Computed values

| formula | symmetry | system | method | remark | calculated band gap [eV] | measured |
|---|---|---|---|---|---|---|
| Pb₄SnSe₃Te₂ | I4mm | +2% biaxial strain parallel to (001) | MS2 | - | 0.48 | - |
| C₈H₇SbO₂ | P2₁ | - | HSE06+D3(BJ) | - | 3.19 | - |
| chalcostibite CuSbS₂ | - | at 4.5 gigapascals | hybrid DFT (HSE06) | - | 1.69 | CuSbS2 (Pnma) at ambient pressure: band gap = 1.5 eV |
| iron cobalt boride (FeCo₃B₂) | Fmm2 | - | DFT (PBEsol) | - | 0.00 | - |
| lanthanum iron cobalt oxide (La₂FeCoO₆) | R-3 | ε_[0001] = -1.5%, uniaxial | DFT (PBEsol) | doubtful: the gap is so narrow that the bands may be crossed or inverted | 0.10 | - |
| alpha-SeO₂ | - | ε_[100] = -2.4%, uniaxial | vdW-DF3-opt1 | - | 3.44 | - |
| tantalum titanium bismuth antimonide (Ta₂Ti₂BiSb) | I4mm | - | PBEsol+DMFT | - | 0.00 | - |
| C₇H₁₁NO₅ | P-1 | ε_[010] = +1%, uniaxial | HSE06+D3(BJ) | - | 3.88 | - |
| Sr2Fe3O5 | Cmmm | on the lattice of Sr2Cu3O5 | DFT (PBEsol) | - | 0.00 | - |
| Ba₃ZnP₂O | P4/mmm | at 3 gigapascals | GW (G0W0@r²SCAN) | - | 1.18 | - |
| Ba-Au compound BaAu | Pm-3m | - | DFT (PBEsol) | - | 0.00 | - |
| CuMnO2 | P-1 | -2% biaxial strain in the (001) plane | DFT (PBEsol) | - | 0.49 | - |
| Cr-Pt-Au compound Cr₃PtAu₄ | P2/m | ε_[100] = +1.2%, uniaxial | hybrid DFT (HSE06) | - | 0.00 | - |
| GeCO₄ | I-4 | - | SCAN0 | - | 7.97 | - |
| AlB3N2As2 | Pmm2 | - | GW (G0W0@r²SCAN) | - | 0.31 | - |
| Hf2V7C6 | P1 | on the lattice of Hf2Nb7C6 | hybrid DFT (HSE06) | - | 0.00 | - |
| Ta-Fe-Hg compound TaFe₄Hg | F-43m | - | DFT-LDA | - | 0.00 | - |
| niobium molybdenum selenide (NbMoSe₄) | R3m | at 2 gigapascals | rev-vdW-DF2 | - | 0.00 | - |
| RhPt8 | I4/mmm | +0.75% uniaxial strain along [001] | HSEsol | - | 0.00 | - |
| Al3N2As | I-4m2 | - | DFT-LDA | - | 0.00 | - |
| ScNbO4 | C2/c | - | QSGW | - | 6.07 | ScNbO4 (monoclinic wolframite-type, P2/c): band gap = 4.8 eV (powder, UV-vis diffuse reflectance) |
| tantalum molybdenum selenide (TaMo₃Se₈) | Imm2 | - | rev-vdW-DF2 | - | 0.00 | - |
| Mn4C3O | Cmmm | - | PBEsol+DMFT | - | 0.00 | - |
| Mg-La-Ni-Pd compound Mg₃La₃NiPd₂ | P-62m | - | HISS+SOC | - | 0.00 | - |